Calculated properties

| Formula | Symmetry | System | Theory | Result | lab value |
|---|---|---|---|---|---|
| ordered Ta0.5Nb0.5Al5 | P312 | - | GGA-PBE | unit cell dimension a 5.005 Å; cell length c 9.030 Å | - |
| PbSnI6 | R3 | - | PBE+D3(BJ) | unit cell dimension a 7.561 Å; cell length c 19.79 Å; density 5.527 g/cc; nearest-neighbor distance averaged over all atoms 2.946 Å; mean interlayer distance 6.597 Å | - |
| Na3Ag2F5 | Immm | - | GGA-PBE | unit cell dimension a 3.378 Å; b-axis lattice constant 4.851 Å; cell length c 17.43 Å; density 4.414 g/cc; nearest-neighbor distance averaged over all atoms 2.375 Å; minimum interatomic distance 2.311 Å | - |
| AuPdSn2 | P-3m1 | - | GGA-PBE | unit cell dimension a 4.228 Å; cell length c 5.693 Å; density 10.19 g/cc; nearest-neighbor distance averaged over all atoms 2.798 Å; minimum interatomic distance 2.782 Å | - |
| SnSi5Ge6 | Pm | - | GGA-PBEsol | unit cell dimension a 6.900 Å; b-axis lattice constant 3.980 Å; cell length c 9.758 Å; density 4.306 g/cc; nearest-neighbor distance averaged over all atoms 2.409 Å; conventional-cell β 90.05 deg | - |
| Mg2InSn | Cmmm | - | GGA-PBE | unit cell dimension a 6.571 Å; b-axis lattice constant 8.662 Å; cell length c 3.361 Å | - |
| Nb3Mo3N4 | P4mm | C substituting for N (site 1 of 4), 12.5% C | GGA-PBEsol | unit cell dimension a 3.028 Å; cell length c 12.49 Å; mean distance between the dopant and its 6 nearest neighbours 2.162 Å; volumetric strain based on volume per atom 0.575 % | - |
| AgCd2AlTe4 | Pmm2 | - | r²SCAN | unit cell dimension a 4.526 Å; b-axis lattice constant 9.094 Å; cell length c 6.456 Å | - |
| CuO | P42/mmc | N substituting for O, 25% N | GGA-PBE | unit cell dimension a 2.942 Å; cell length c 5.118 Å; mean distance between the dopant and its 4 nearest neighbours 1.916 Å; volumetric strain based on volume per atom -1.497 % | - |
| ordered Sc0.25In0.75N | Pm-3m | C substitutional on N (C_N) (next to 4 In and 2 Sc), 12.5% C | GGA-PBEsol | unit cell dimension a 4.621 Å; mean distance between the dopant and its 6 nearest neighbours 2.304 Å; volumetric strain based on volume per atom 1.095 % | - |
| PdTe2 | Pa-3 | Co substitutional on Pd (Co_Pd), 1 in 8 | GGA-PBEsol | unit cell dimension a 6.523 Å; mean distance between the dopant and its 6 nearest neighbours 2.552 Å; volumetric strain based on volume per atom -1.910 % | - |
| Ta2NbN3 | P3 | - | GGA-PBEsol | unit cell dimension a 5.188 Å; cell length c 5.787 Å | - |
| InGaTe2 | - | Hg substituting for Ga in a sheet, 1 in 9 | GGA-PBEsol | unit cell dimension a 4.201 Å; thickness between the outermost atoms 5.283 Å; mean distance between the dopant and its 4 nearest neighbours 2.801 Å; relative change in area per atom 1.683 % | - |
| Bi3SbTe6 | Cm | Zr substitutional on Bi (Zr_Bi) (site 1 of 3), 1 in 9 | PBE+D3(BJ) | unit cell dimension a 7.518 Å; b-axis lattice constant 4.382 Å; cell length c 20.07 Å; mean distance between the dopant and its 6 nearest neighbours 2.938 Å; volumetric strain based on volume per atom -1.010 % | - |
| BiRuO3 | R3c | Mg substituting for Bi, 1 in 6 | GGA-PBE | unit cell dimension a 5.670 Å; cell length c 13.22 Å; mean distance between the dopant and its 6 nearest neighbours 2.214 Å; volumetric strain based on volume per atom -0.694 % | - |
| IrSn2 | Fm-3m | - | GGA-PBEsol | unit cell dimension a 6.337 Å | a = 6.34 Å (fluorite, 298 K) |
| TaNb2C3 | Immm | under +2% of biaxial strain in the (001) plane ({110} on the underlying cubic axes) | LDA | unit cell dimension a 3.190 Å; b-axis lattice constant 4.510 Å; cell length c 9.275 Å | - |
| CsAlO2 | I41/amd | under -1% of biaxial strain in the (001) plane | GGA-PBEsol | unit cell dimension a 5.685 Å; cell length c 8.231 Å | - |
| Ba2YInTe5 | P21 | Se substitutional on Te (Se_Te) (next to 2 Y), 1 in 20 | r²SCAN | unit cell dimension a 4.547 Å; b-axis lattice constant 14.28 Å; cell length c 10.47 Å; mean distance between the dopant and its 2 nearest neighbours 2.862 Å; volumetric strain based on volume per atom -0.977 % | - |
| AgIn5Se8 | P-42m | Zn substitutional on In (Zn_In) (site 2 of 2), 1 in 10 | GGA-PBEsol | unit cell dimension a 5.705 Å; cell length c 11.76 Å; mean distance between the dopant and its 4 nearest neighbours 2.472 Å; volumetric strain based on volume per atom -1.831 % | - |
| SiGe | C2/c | - | GGA-PBEsol | unit cell dimension a 7.858 Å; b-axis lattice constant 7.857 Å; cell length c 6.800 Å; density 3.900 g/cc; nearest-neighbor distance averaged over all atoms 2.381 Å; conventional-cell β 125.2 deg | - |
| MoPI | P63mc | - | PBE+D3(BJ) | unit cell dimension a 3.335 Å; cell length c 12.39 Å; density 7.062 g/cc; nearest-neighbor distance averaged over all atoms 2.548 Å; mean interlayer distance 6.195 Å | - |
| ordered Ga0.75Al0.25Sb0.5As0.5 | P-4m2 | Zn substitutional on Ga (Zn_Ga) (next to 4 As), 16.7% Zn | GGA-PBEsol | unit cell dimension a 4.162 Å; cell length c 11.84 Å; mean distance between the dopant and its 4 nearest neighbours 2.462 Å; volumetric strain based on volume per atom -0.750 % | - |
| SnSi2Ge3 | P3m1 | B substitutional on Si (B_Si) (site 2 of 2), 1 in 8 | GGA-PBEsol | unit cell dimension a 3.983 Å; cell length c 9.941 Å; mean distance between the dopant and its 4 nearest neighbours 2.169 Å; volumetric strain based on volume per atom -3.791 % | - |
| IrO2 | Pa-3 | - | r²SCAN | unit cell dimension a 4.902 Å | - |
| SiGe2N4 | P21/m | - | GGA-PBEsol | unit cell dimension a 7.878 Å; b-axis lattice constant 3.022 Å; cell length c 7.911 Å | - |
| TaAl | P4/mmm | - | GGA-PBE | unit cell dimension a 2.833 Å; cell length c 4.189 Å | - |
| ordered Ga0.25Al0.75Sb | R3m | In substitutional on Ga (In_Ga), 1 in 4 | GGA-PBE | unit cell dimension a 4.424 Å; cell length c 43.26 Å; mean distance between the dopant and its 4 nearest neighbours 2.815 Å; volumetric strain based on volume per atom 1.198 % | - |
| sinoite (Si2N2O) | - | - | GGA-PBE | unit cell dimension a 8.966 Å; b-axis lattice constant 5.548 Å; cell length c 4.896 Å | a = 8.871, b = 5.491, c = 4.85 Å (diffraction, on the paper's own axes) |
| Ge3Si3P4As2 | Cm | - | PBE+D3(BJ) | unit cell dimension a 15.03 Å; b-axis lattice constant 3.647 Å; cell length c 9.118 Å; density 3.898 g/cc; nearest-neighbor distance averaged over all atoms 2.329 Å; conventional-cell β 101.1 deg | - |
| PbSnSe2 | P4/nmm | - | GGA-PBE | unit cell dimension a 4.335 Å; cell length c 12.33 Å; density 6.935 g/cc; nearest-neighbor distance averaged over all atoms 3.009 Å; minimum interatomic distance 2.953 Å | - |
| ZrSeS2 | - | two-dimensional (2D) nanosheet | r²SCAN | unit cell dimension a 3.694 Å; b-axis lattice constant 5.299 Å; thickness between the outermost atoms 6.182 Å | - |